[HSE06] Ba6Ni5O15 [R32], -1% biaxial strain in the (10-10) plane: calculated energy gap = 2.39 eV
[LDA] Pd2NiPtGe2 [P-4m2, #115]: density of electronic states g(E) within roughly 0.2 eV on either side of the Fermi level = 0.192 states/eV per atom
[vdW-DF-cx] ScSb [Pm-3m] (remark: doubtful): average vF = 2.893 10⁵ m/s
[r²SCAN] In2GaAlN4 [Amm2, #38], +1% uniaxial strain along [100], other dimensions held: median photon energy hν for optical transitions = 6.563 eV, strain energy Es = 1.107 meV atom⁻¹, tension-positive uniaxial stress = 2.971 GPa
[r²SCAN] Ag2SiTe3 [Imm2, #44], -1.5% uniaxial strain along [100]: calculated energy gap = 0.00 eV
[r²SCAN+D3(BJ)] C14H16Cu2N8S4 [P-1, #2]: atomic volume = 10.7 Å³/atom [expt.: volume 11.05 Å³/atom (100 K, diffraction)]
[rVV10] hcp argon (remark: doubtful: two programs disagree under rVV10): atomic volume = 34.6 Å³/atom
[rev-vdW-DF2] Ba2SBr2 [R-3m] (remark: without LO-TO splitting): top zone-centre optical mode = 198 cm-1
[r²SCAN] BaSrGa2 [P2_1/m, #11]: a = 4.413 Å, lattice constant b = 7.597 Å, cell parameter along the c axis = 9.102 Å, density = 4.087 g/cm3, average nearest-neighbor distance ⟨dNN⟩ = 2.980 Å
[HSE06] NaLi2Y3S6 [C2/m, #12]: atomic volume = 21.1 Å³/atom
[HSE06+D3] C6H8B2Te4 [P-1, #2], at 0.5 GPa: calculated lowest direct bandgap = 2.195 eV
[PET-OMat-S (machine-learned potential)] Sn2Si7C [R3m, #160]: lowest ω_opt(Γ) (< 0 if imaginary) = 50.44 cm-1
[HSE06] Pt5AgSe [P4/mmm]: density of electronic states g(E) within roughly 0.2 eV on either side of the Fermi level = 0.408 states/eV per atom
[PBEsol] Ti2CoPtSi2 [R3m, #160], on the lattice of Ti2CoNiSi2: compression modulus = 230 GPa
[PBEsol] indium orthotantalate [C2, #5]: formation enthalpy = -2.40 eV/atom
[HSE06] CsSnH [P2_1/m, #11]: calculated lowest direct bandgap = 1.300 eV
[PET-OMat-S (machine-learned potential)] Sc2HfZr2Co2 [P1, #1], +2% uniaxial strain along [100]: atomic volume = 19.6 Å³/atom
[HSE06] PdHg2Zn2 [R-3m]: density of electronic states g(E) within roughly 0.2 eV on either side of the Fermi level = 0.239 states/eV per atom
[rVV10] C18H8N4O2 [P2_1/c, #14]: lowest ω_opt(Γ) (< 0 if imaginary) = 27.94 cm-1
[MACE-MPA-0 (machine-learned potential)] Hf2PdNi3Al2 [P3m1]: atomic volume = 15.1 Å³/atom
[r²SCAN+D3(BJ)] C18H14O2Se2 [P-1, #2], -1.5% biaxial strain in the (010) plane: strain energy Es = 0.297 meV atom⁻¹, average in-plane stress (tensile positive) = -0.321 GPa
[r²SCAN] YAgSe2 [C2/m, #12]: hole eff. mass (directional harmonic avg.) = 0.397 m0, VRH shear modulus G = 18.35 GPa, isotropic Young's modulus in the Voigt–Reuss–Hill (VRH) scheme = 48.52 GPa, ν (Hill average) = 0.322, vL (polycrystal) = 3.530 km/s
[PBEsol] niobium monotelluride [P6_3/mmc, #194], -1% biaxial strain in the (11-20) plane: calculated energy gap = 0.00 eV
[HSE06] ThSi2-type uranium disilicide: calculated energy gap = 0.00 eV
[PBEsol] NaO2I [C2/c, #15]: calculated energy gap = 0.73 eV
[PBEsol] Hf5TiC2N4 [C2/m, #12], +0.5% biaxial strain in the (001) plane: atomic volume = 11.4 Å³/atom
[HSE06] Ca2Pt2Al [Immm]: density of electronic states g(E) within roughly 0.2 eV on either side of the Fermi level = 0.296 states/eV per atom
[r²SCAN+D3(BJ)] C18H12N2Se2 [P-1, #2], at 2 GPa: atomic volume = 9.5 Å³/atom
[BEEF-vdW] CuGeP2 [Ama2, #40]: calculated energy gap = 0.00 eV
[r²SCAN] TiVWCo9 [R3m, #160]: a = 5.002 Å, cell parameter along the c axis = 18.23 Å, density = 10.26 g/cm3, average nearest-neighbor distance ⟨dNN⟩ = 2.438 Å, smallest first-neighbour distance of tungsten = 2.498 Å, longest center-to-vertex distance in the W coordination polyhedron = 2.542 Å
[HSE06] LaNiAl [C2/m, #12]: atomic volume = 20.9 Å³/atom
[PBEsol] Sr5N2Se2 [C2/m, #12], -1.5% biaxial strain in the (001) plane: average electron effective mass = 0.24 m0